We ran HSE03 on wurtzite MgSe in P63mc ((11-20) biaxial strain, ε = +1.5%) and found that its theoretical direct band gap is 3.369 eV. Experimentally, unstrained MgSe (zinc blende, F-43m) has a band gap of 4.05 eV (300 K).
When PbSiO3 in Pm-3m (-0.8% biaxial strain in the (111) plane) is calculated with WC, the theoretical direct band gap is 3.139 eV.
When ordered Cs0.5Rb0.5CuHfN2 in I-42m ((001) biaxial strain, ε = +1.5%) is calculated with optB88-vdW, the elastic strain energy is 5.641 meV per atom and the mean biaxial stress (tension positive) is 3.057 GPa.
When ZrSi2O6 in C222 is calculated with HSEsol, the theoretical direct band gap is 6.903 eV.
We ran r2SCAN on TaCuBr2F in Pmmm and found that its ΔEf is -0.7 eV/atom.
We ran PBE on ordered SnGe0.5Si1.5N4 in Pm ((010) biaxial strain, ε = -2%) and found that its volume is 12 Å³ per atom.
When PbSrHf2O6 in I-42m is calculated with PBE (remark: doubtful), the average electron effective mass is 0.47 m_0.
We ran PBEsol on Au in Fm-3m and found that its elastic stiffness c44 is 34.89 GPa, its Poisson's ratio (Voigt–Reuss–Hill average) is 0.435, its aggregate compressional wave velocity VP is 3.278 km s⁻¹, its transverse wave speed cT in a polycrystalline solid is 1.110 km s⁻¹ and its elastic-constant Debye temperature TD is 146.1 K. In experiments on Au (Fm-3m), the C44 is 42 GPa (fcc, 298 K), the Poisson's ratio is 0.44 (annealed), the longitudinal speed of sound is 3.24 km/s (293 K, hard-drawn), the transverse speed of sound is 1.2 km/s (polycrystal, 295 K) and the Debye temperature is 170 K (fcc).